We ran r²SCAN on hexagonal CsKPdGe2 [P-6m2, No. 187] and found that its average volume per atom is 42.5 Å3/atom.
When trigonal GeS2 [P3121, No. 152] is calculated with HISS, the minimum optical phonon frequency ω_min at the Γ point (imaginary modes negative) is 57.52 cm^-1.
When monoclinic ordered MoS1.5Se0.5 [Pm, No. 6] is calculated with HSE (remark: doubtful: it includes the strain energy of another functional's geometry), the formation energy per atom is -0.72 eV per atom.
When orthorhombic CaPd2Pt2Ag [Imm2, No. 44] is calculated with HSE, the average volume per atom is 17.8 Å3/atom.
We ran HSEsol on orthorhombic ordered In0.25Ga0.25Al0.5P [Amm2, No. 38] (+1% (001) biaxial strain, out-of-plane dimension fixed) and found that its calculated direct band gap is 2.067 eV.
When cubic LaCu4In [F-43m, No. 216] ((001)-plane biaxial strain: +2%) is calculated with r²SCAN+D3(BJ), the calculated bandgap energy is 0.00 eV.
When orthorhombic SrCaBeP2 [Cmc21, No. 36] is calculated with r²SCAN (remark: without LO-TO splitting), the ω_max(Γ) is 444 cm^-1.
We ran LDA on TiCrRu2Ir4 [P4/mmm] (remark: doubtful: it includes the strain energy of another functional's geometry) and found that its E_mix (ref. TiCrIr6 and TiCrRu6, both P4/mmm) is -41.41 meV per atom.
We ran r²SCAN+D3(BJ)-ATM on monoclinic Ba2Ag5BiSe3S3 [Cm, No. 8] and found that its harmonic mean of the directional hole effective masses is 1.001 mₑ.
When γ′-Ni3Al is calculated with HSE, the average volume per atom is 11.1 Å3/atom.
When hexagonal Hf2TiMnAl3 [P6mm, No. 183] (-1% strain applied along the [11-20] axis) is calculated with r²SCAN (remark: doubtful), the density of electronic states g(E) within roughly 0.2 eV on either side of the Fermi level is 0.477 states/eV per atom, the spin polarization ratio near the Fermi energy is 41.02 %, the maximum site-projected spin moment is 3.405 μ_B, the strain energy E_s is 1.001 meV per atom and the uniaxial stress (tension positive) is -1.853 GPa.
When Rb2SeCl6 (Fm-3m) is measured, the volume is 27.59 Å³/atom (diffraction). We ran PET-OMAD-S (machine-learned potential) on cubic Rb2SeCl6 [Fm-3m, No. 225] and found that its average volume per atom is 27.5 Å3/atom.
We ran GGA-PBEsol on SrMgZn2 [R3m] (remark: without LO-TO splitting) and found that its ω_max(Γ) is 223 cm^-1.
When alpha-Ge3N4 ((11-20)-plane biaxial strain: +1.2%) is calculated with HSE, the calculated bandgap energy is 3.68 eV.
We ran vdW-DF-C09 on W2S3Te [Imm2] and found that its harmonic mean of the directional hole effective masses is 1.639 mₑ.
When SiBiSe3 [P-31m] is calculated with optPBE-vdW, the average volume per atom is 29.0 Å3/atom.
When tetragonal B2NP [I-42d, No. 122] (+1% strain applied along the [100] axis) is calculated with GGA-PBEsol, the minimum optical phonon frequency ω_min at the Γ point (imaginary modes negative) is 388.9 cm^-1, the average κ_L at 300 K is 204.2 W/m-K, the phonon thermal conductivity perpendicular to the c-axis at 300 K is 212.0 W/m-K, the κ_L,c(300 K) is 188.6 W/m-K and the isotopically pure lattice thermal conductivity κ_pure at 300 K, averaged over x, y and z is 219.3 W/m-K.
We ran TPSS on HfSc2Mn3Ge3 [Amm2] and found that its density of electronic states g(E) within roughly 0.4 eV on either side of the Fermi level is 0.795 states/eV per atom, its spin polarization ratio near the Fermi energy is -20.12 % and its maximum site-projected spin moment is 2.962 μ_B.
We ran r²SCAN on CoCuAl5 [Cm] and found that its average volume per atom is 13.9 Å3/atom.
When Sr2Ge4Sb3As [Cm] is calculated with AM05, the average volume per atom is 27.1 Å3/atom.
We ran v2-sregTM on Nb3Co2In3 [P-62m] and found that its magnetic moment per atom is 0.26 μ_B/atom.
We ran PBEsol on HSE06 bands with spin–orbit coupling on InGaN2 [R3m] (at 16 GPa) and found that its spherically averaged electron mobility μ_n (300 K) is 1870 cm2/V·s, its in-plane (basal) electron mobility at 300 K is 1696 cm2/V·s, its electron mobility μ_e in the c direction at 300 K is 2219 cm2/V·s, its directionally averaged hole mobility at 300 K is 85.20 cm2/V·s, its basal-plane hole mobility at 300 K is 109.3 cm2/V·s and its 300 K hole mobility along the crystallographic c axis is 36.96 cm2/V·s.
When tetragonal Hf8Ag2CuNi [I4/mmm, No. 139] is calculated with LDA, the density of electronic states g(E) within roughly 0.4 eV on either side of the Fermi level is 0.619 states/eV per atom.
When Nb3W4Mo [P4/mmm] is calculated with PET-OMat-S (machine-learned potential), the C44 is 64.58 GPa, the Voigt-Reuss-Hill Poisson ratio ν_VRH is 0.352, the longitudinal sound velocity v_l (polycrystalline) is 5.016 km/s, the transverse sound velocity v_t of the polycrystalline aggregate is 2.399 km/s and the elastic Debye temperature θ_D is 313.5 K.
When monoclinic NbGa [P21/m, No. 11] is calculated with HISS, the average volume per atom is 16.2 Å3/atom.
We ran LDA on orthorhombic ZnGa3Ge4 [Imm2, No. 44] (remark: doubtful: it includes the strain energy of another functional's geometry) and found that its formation energy per atom is 0.17 eV per atom.
We ran GGA-PBEsol on tetragonal Zn2NiCu [P4/mmm, No. 123] and found that its density of electronic states g(E) within roughly 0.2 eV on either side of the Fermi level is 0.391 states/eV per atom, its mean Fermi velocity ⟨v_F⟩ is 6.826 10⁵ m/s, its intraband plasma frequency ω_p (isotropic average) is 7.251 eV, its intraband plasma frequency ω_p (E ∥ ab) is 6.515 eV, its Drude plasma energy ħω_p along the c axis is 8.533 eV and its ρ_0λ averaged over transport directions is 8.021 10⁻¹⁶ Ω m².
We ran GGA-PBEsol on tetragonal KBiSn2O6 [P4mm, No. 99] and found that its electron effective mass m* is 0.26 mₑ.
In the lab, unstrained ZnS (F-43m) shows a highest zone-centre phonon of 276.9 cm⁻¹ (inelastic neutron scattering at room temperature). When 8H-ZnS ((11-20)-plane biaxial strain: +0.8%) is calculated with GGA-PBEsol (remark: without LO-TO splitting), the ω_max(Γ) is 334 cm^-1.
When rhombohedral Zr6Nb [R-3, No. 148] is calculated with MACE-MPA-0 (machine-learned potential) (remark: without LO-TO splitting), the ω_max(Γ) is 132 cm^-1.
We ran PET-OMat-S (machine-learned potential) on RuNi2Cu [P-6m2] (remark: without LO-TO splitting) and found that its ω_max(Γ) is 277 cm^-1.
When tetragonal Sc4HfCu [P4/mmm, No. 123] is calculated with PET-OMat-S (machine-learned potential), the bulk elastic modulus is 64 GPa.